Within DFT (PBEsol), marcasite RuP2 (remark: without LO-TO splitting) is found to have a highest-frequency Γ mode without LO–TO splitting of 510 cm⁻¹.

Measurements on SrO (Fm-3m) find a highest zone-centre phonon of 224.2 cm⁻¹ (TO mode). rock-salt SrO in Fm-3m was studied in DFT (PBE) (remark: without LO-TO splitting), where its highest-frequency Γ mode without LO–TO splitting equals 191 cm⁻¹.